Calculated properties

FeB-type TiSi (space group Pnma), +1.2% biaxial strain in the (001) plane
functional: PET-OMat-S (machine-learned potential)
strain energy E$_s$: 4.046 meV/atom
average of the two in-plane principal stresses (tension taken as positive): 3.541 GPa

Au (space group Fm$\bar{3}$m, no. 225)
functional: PBEsol
elastic stiffness constant C$_{44}$: 38.22 GPa
measured: C44 42.3 GPa (single crystal, 298 K)

RuNbN2 (space group P3m1), at 9 GPa
functional: PET-OMAD-S (machine-learned potential)
average volume per atom: 11.8 Å^3/atom

cubic CsGeCl$_3$
functional: LDA
average volume per atom: 27.0 Å^3/atom

Bi$_2$Sn$_2$O$_7$ (space group Fd$\bar{3}$m, no. 227), fixed Bi$_2$Ru$_2$O$_7$ cell
functional: r2SCAN
m$_h$* (harmonic average over directions): 2.915 m_0

Na$_2$AgAl$_3$O$_6$ (space group C2/m, no. 12), C2/m ordered phase, 67% dissimilar pairs
functional: r²SCAN+D3(BJ)
calculated band-gap energy: 2.88 eV

In$_3$GaTe$_2$Se$_2$, two-dimensional structure, uniaxial strain of +2% in the sheet plane, transverse to the shortest primitive vector
functional: PBE+D3
m$_h$* (harmonic average over directions): 0.234 m_0

YScInN$_3$ (space group C2/m, no. 12), C2/m ordered phase, 57% dissimilar pairs
functional: PBEsol
ΔH$_f$: -1.23 eV atom⁻¹

GaAlAs2 (space group P3m1)
functional: r2SCAN
remark: doubtful: it includes the strain energy of another functional's geometry
energy relative to the Cm phase: 0.13 meV/atom

RhSi (space group P2$_1$/c, no. 14), -3.6% uniaxial strain parallel to [001]
functional: PBE
average volume per atom: 13.3 Å^3/atom
measured: unstrained RhSi (P21/c): volume 13.04 Å³/atom (diffraction)

C15 ZrV$_2$, -2.4% equibiaxial strain in (001)
functional: MACE-MPA-0 (machine-learned potential)
average volume per atom: 16.3 Å^3/atom
measured: unstrained ZrV2 (Fd-3m): volume 17.09 Å³/atom (diffraction)

MgSn$_3$O$_4$ (space group P4mm, no. 99)
functional: optB88-vdW
ΔH$_f$: -1.72 eV atom⁻¹

CdAl$_2$GeO$_6$ (space group R3, no. 146), under +1.5% shear between [1$\bar{1}$00] and [11$\bar{2}$0]
functional: PBE
strain energy E$_s$: 0.690 meV/atom
stress in shear: 1.473 GPa

Al2B3As5 (space group R3m)
functional: r2SCAN
electron effective mass m*: 0.36 m_0

Al$_5$PAs$_2$Sb$_2$ (space group Cm, no. 8)
functional: PBE
B$_0$: 61 GPa

AgIn (space group C2/m), +3% biaxial strain in the (001) plane
functional: r²SCAN+SOC
D(E) averaged from about 0.2 eV below to about 0.2 eV above E$_F$: 0.323 states/eV per atom
⟨v$_F$⟩: 12.07 10⁵ m/s
average of the two in-plane principal stresses (tension taken as positive): 2.154 GPa

CuZr (space group Cm, no. 8), -1% equibiaxial strain in (010)
functional: PBEsol
average volume per atom: 16.7 Å^3/atom

Na6SbBi (space group P-6m2), +1% uniaxial strain along [0001]
functional: LDA
remark: without LO-TO splitting
highest Γ-point phonon frequency: 198 cm⁻¹

CrMoO6 (space group P4/mmm)
functional: PBE
average volume per atom: 13.1 Å^3/atom

In$_2$GaAlO$_6$ (space group Cm, no. 8), -2.4% uniaxial strain parallel to [100]
functional: PBE
strain energy E$_s$: 2.204 meV/atom
σ$_{uniaxial}$ (tensile > 0): -2.281 GPa

hcp Mg (space group P63/mmc), at 2 GPa
functional: r2SCAN
average volume per atom: 21.4 Å^3/atom
measured: Mg (P63/mmc) at ambient pressure: volume 23.79 Å³/atom (diffraction)

ZrSiC2 (space group Cm), at 3 GPa
functional: PET-OMat-S (machine-learned potential)
average volume per atom: 12.1 Å^3/atom

HgMnS2 (space group P3m1)
functional: MACE-MPA-0 (machine-learned potential)
remark: not the ground state
elastic stiffness constant C$_{44}$: 11.36 GPa

CsLiTa2O6 (space group Fm-3m)
functional: PBE
calculated band-gap energy: 1.98 eV